HSE06 gives Ca7CuV8O16 [C2] a theoretical band gap of 1.6 eV.

r2SCAN predicts that Co₂VSe₃ [No. 11] (remark: the magnetic order is undecided) has a largest atomic moment of 2.12 μB, a magnetisation of 0.00 T and a size of the spin polarisation at Fermi level of 0.00 %.

r2SCAN predicts that the TiW₇(001) surface [No. 123] has a surface energy of 4.0 J/m².

r2SCAN gives Zr₂Ir₃Si₅ [No. 72] a net moment of 0.0 μB per atom.

r2SCAN gives CaB₂O₄ [No. 14] a volume of 9 Å³ per atom. Measurements on CaB2O4 (Pccn) find a volume of 10.35 Å³/atom (diffraction).

r2SCAN, against HSE06's band edges gives Al at the Zn position (AlZn) in Zn₃TeS₂ [No. 9] a defect's donor level, below the conduction-band bottom of 0.07 eV, a defect's acceptor level, above the valence-band top of 2.51 eV and a defect's deepest level, from the nearer band edge of 0.07 eV.

HSE06, as a correction to r2SCAN+rVV10 predicts that the Cu₂InAlSe₄(101) surface [No. 82] has an ionisation energy by HSE06 of 5.79 eV and an electron affinity by HSE06 at the most stable face of 4.13 eV.

HSE06 gives Mg6ZnMnO8 [P4/mmm] a volume of 10 Å³ per atom.

r2SCAN+rVV10 gives the Hf₇WN₈(311) surface [No. 225] a surface energy of 2.4 J/m².

r2SCAN gives TcCo₅Al₄ [No. 123] (remark: the magnetic order is undecided) a net moment of 0.4 μB per atom.

r2SCAN predicts that stannite Cu2HgSnSe4 [I-42m] has a volume of 25 Å³ per atom. In experiments on it, the volume is 24.25 Å³/atom (diffraction).

r2SCAN+rVV10 gives the SrBeSbH(112̄2) surface [No. 156] a surface energy of 0.9 J/m².

r2SCAN predicts that La₂Ga₄O₉ [No. 55] has a net moment of 0.0 μB per atom.

r2SCAN predicts that ErNi₂B [No. 180] has a bulk modulus of 152 GPa.

r2SCAN predicts that the ZrNbP(210) surface [No. 62] has an adsorption energy of H by r2SCAN of -1.25 eV, an adsorption energy of OH by r2SCAN of -2.17 eV and an adsorption energy of H less that of OH by r2SCAN of 0.92 eV.

r2SCAN gives the V₃CrIr₄(111) surface [No. 65] a work function of 4.5 eV.

r2SCAN+rVV10 predicts that Ba₅In₄Te₄S₇ [No. 44] has a density of 4.94 g/cm³, an energy above competing phases of 1 meV/atom and a cohesive energy of 4.23 eV/atom.

BEEF-vdW, on RPBE's structures predicts that the Hf₃SiN(130) surface [No. 63] has an adsorption energy of H by BEEF-vdW of -1.28 eV.

r2SCAN+rVV10 gives CaGe(PO₄)₂ [No. 15] an energy of formation of -2.6 eV per atom.

r2SCAN+rVV10 predicts that La₅As₄Se [No. 71] has a bulk modulus of 73 GPa.

the study of doping limits (r2SCAN+rVV10, against HSE06's band edges) predicts that BaAl₂Se₄ [No. 66] has a n-type doping limit below the conduction-band bottom of 0.56 eV, a p-type doping limit above the valence-band top of 0.22 eV and a higher doping limit of 0.56 eV.

r2SCAN+U gives BiMnO3 [C2/c] a bulk modulus of 105 GPa.

r2SCAN predicts that AcAu₃Ge [No. 107] has a density of 13.07 g/cm³, an energy above competing phases of 2 meV/atom, a cohesive energy of 4.18 eV/atom and a states at Fermi level of 0.45 per eV per atom.

HSE06 gives ferroelectric LiTaO₃ a volume of 10 Å³ per atom. In experiments on it, the volume is 10.56 Å³/atom (diffraction).